Simulation summary

With r2SCAN+rVV10, we obtain for rhombohedral Ge₂I₂Se (space group #166) a volume per atom of 30 Å³/atom.

Calculations on trigonal Br₄I₃Ta₃Te (space group #156) with r2SCAN+rVV10 yield a volume per atom of 29 Å³/atom.

Calculations on Pb2Bi2Se2S3 (space group P-3m1) with r2SCAN+rVV10 yield a volume per atom of 27 Å³/atom.

With r2SCAN, we obtain for a statistically disordered mixed crystal of Nb₀.₇₅Ti₂.₂₅Se₄ (space group #176) a volume per atom of 22 Å³/atom.

As measured, Ba3SrNb2O9 (P63/m) has a volume of 16.36 Å³/atom (diffraction). Calculations on Ba3SrNb2O9 (space group P63/m) with r2SCAN yield a volume per atom of 17 Å³/atom.

Calculations on rhombohedral Ba₂NiZn (space group #160) with r2SCAN+rVV10 yield a volume per atom of 35 Å³/atom.

With r2SCAN, we obtain for rhombohedral AcF₆Sc (space group #148) a volume per atom of 21 Å³/atom.

Calculations on a statistically disordered mixed crystal of In₂Si₀.₅Ge₁.₅O₇ (space group #12) with r2SCAN yield a volume per atom of 13 Å³/atom.